* TlZn2I5 (space group C2): r2SCAN (remark: doubtful) direction-averaged hole mass m_h (harmonic mean) 1.082 m_e
* monoclinic Y3Cd4Al2 (space group #12): HISS volume per atom 23.5 Å³ per atom
* orthorhombic Ba2ScBiSn2O9 (space group #65): HSE06 calculated energy band gap 3.43 eV
* Mn2CoInN (space group P4/mmm), -1% biaxial strain in the (001) plane: PET-OMat-S (machine-learned potential) elastic strain energy 1.756 meV atom⁻¹, direction-averaged in-plane stress σ_ip (positive for tension) -2.644 GPa
* orthorhombic scandium oxyiodide (ScOI) (space group #59): rev-vdW-DF2 direction-averaged hole mass m_h (harmonic mean) 0.907 m_e, VRH shear modulus G 23.33 GPa, aggregate Young's modulus Y (VRH) 57.58 GPa, ν_H 0.234
* triclinic C10H2F4O2Te (space group #2): r2SCAN+D3(BJ) formation energy from the elements -0.43 eV atom⁻¹
* hexagonal tricalcium diarsenide (Ca3As2) (space group #194): PBEsol RI at 193 nm 1.221, imaginary part of the refractive index at 193 nm 1.558, polarization-averaged long-wavelength refractive index 2.578
* orthorhombic CoPdZrSi2 (space group #22), ordered variant in I-4m2: r2SCAN volume per atom 14.5 Å³ per atom
* La2Mn3ZnSi4 (space group P-4m2): SevenNet-l3i5 (machine-learned potential) volume per atom 17.7 Å³ per atom
* NaBaCoH6 (space group F-43m), +3.38% shear strain between [110] and [001]: r2SCAN elastic strain energy 0.512 meV atom⁻¹, shearing stress (τ) 0.466 GPa
* B4NAsSb2 (space group P3m1): PET-OMat-S (machine-learned potential) volume per atom 14.4 Å³ per atom
* Sc3CoPt2 (space group P4/mmm), -1.5% biaxial strain in the (001) plane: PBEsol (remark: doubtful) magnetization M 0.08 μ_B/atom
* monoclinic beryllium diphosphide (BeP2) (space group #14), ε_biax = +0.5% in the (010) plane: HSE06 length of lattice vector a 8.214 angstrom, unit-cell edge length b 6.839 angstrom, c 7.084 angstrom, crystal density 2.425 g/cm³, ⟨d_NN⟩ 2.148 angstrom, shortest Be–neighbor distance in the first coordination shell 2.129 angstrom; vs experimental value: unstrained BeP2 (phase not stated): density 2.49 g/cm³
* perovskite calcium titanium trioxide (space group #62): HSE06 bulk modulus K 194 GPa; vs experimental value: bulk modulus 179 GPa
* trigonal Al4B2P5Sb (space group #156): PET-OMat-S (machine-learned potential) VRH shear modulus G 36.98 GPa, aggregate Young's modulus Y (VRH) 96.66 GPa, elastic constant C11 123.3 GPa, elastic constant C12 46.64 GPa, elastic constant C13 60.77 GPa, elastic constant C33 189.5 GPa
* hexagonal lanthanum(III) oxide, uniaxially strained by -1% along [11-20]: BLYP (remark: doubtful) electron band mass 1.44 m_e
* orthorhombic MnCr5 (space group #65): PBEsol formation energy from the elements 0.01 eV atom⁻¹
* CrB-type niobium monoboride, ε_biax = +1.5% in the (001) plane: r2SCAN length of lattice vector a 3.346 angstrom, unit-cell edge length b 8.874 angstrom, c 3.142 angstrom, crystal density 7.385 g/cm³, ⟨d_NN⟩ 2.146 angstrom, shortest B–neighbor distance in the first coordination shell 1.868 angstrom; vs experimental value: NbB (Cmcm): a = 3.297, b = 8.722, c = 3.165 Å (on the paper's own axes); unstrained NbB (δ, orthorhombic, Cmcm): density 7.57 g/cm³ (theoretical density from lattice)
* monoclinic Ag2AlGaO4 (space group #10): PBEsol bulk modulus K 163 GPa
* YNi4GaAl2 (space group R-3m): r2SCAN D(E) averaged from about 0.2 eV below to about 0.2 eV above E_F 0.373 states/eV per atom, VRH shear modulus G 62.21 GPa, aggregate Young's modulus Y (VRH) 160.4 GPa, elastic constant C11 239.1 GPa, elastic constant C12 103.2 GPa, elastic constant C13 80.30 GPa
* TaSbRh6 (space group P4/mmm), -3.6% uniaxial strain along [110], other dimensions held: PBEsol D(E) averaged from about 0.2 eV below to about 0.2 eV above E_F 0.586 states/eV per atom, elastic strain energy 31.52 meV atom⁻¹, uniaxial stress (tension positive) -20.52 GPa
* tetragonal Fe5PtPd3Ni (space group #99), -1.5% equibiaxial strain in (100), other strain components zero: PBEsol D(E) averaged from about 0.2 eV below to about 0.2 eV above E_F 0.687 states/eV per atom, spin polarization P close to the Fermi level -53.95 %, maximum local spin moment 2.826 Bohr magnetons, direction-averaged in-plane stress σ_ip (positive for tension) -8.165 GPa
* monoclinic MgSiAsP (space group #9), ordered P1 structure with 67% unlike-atom pairs: PBEsol volume per atom 22.0 Å³ per atom
* Mg2ZnSnSe4 (space group Pmm2): PBEsol D(E) averaged from about 0.2 eV below to about 0.2 eV above E_F 0.138 states/eV per atom
* tetragonal MnPt4Co5 (space group #83): PBEsol (remark: doubtful) magnetization M 1.33 μ_B/atom
* rhombohedral Ni2ZrSnO6 (space group #146), (0001)-layered antiferromagnetic order: HLE17 magnetization M 0.00 μ_B/atom
* triclinic C4H20Cl6Ir2O6 (space group #2), ε_biax = -1.6% in the (001) plane: HSE06+D3(BJ) calculated energy band gap 3.74 eV
* Fe4Pt3Ni (space group Pmmm): SCAN magnetization M 1.76 μ_B/atom
* HgCdSeTe (space group R3m): r2SCAN lowest ω_opt(Γ) (< 0 if imaginary) 22.10 cm⁻¹
* Mg3LuTe4 (space group Cmmm): HSE06 D(E) averaged from about 0.2 eV below to about 0.2 eV above E_F 0.286 states/eV per atom
* BaSrZr2O6 (space group P4/mmm): PBEsol (remark: doubtful) direction-averaged hole mass m_h (harmonic mean) 1.233 m_e
* monoclinic C6N6O3 (space group #4), +2.25% equibiaxial strain in (001), other strain components zero: PBEsol+D3 (remark: doubtful: the differences between the cells may be largely numerical noise or rounding) electron band mass 2.96 m_e